DFT results

body-centered cubic Mo by PBE → compression modulus 260 GPa; vs measured: bulk modulus = 261 GPa (fiber)
zincblende CdTe by PBE+D3(BJ) → compression modulus 40 GPa; vs measured: bulk modulus = 42 GPa (zincblende, powder, high-pressure XRD)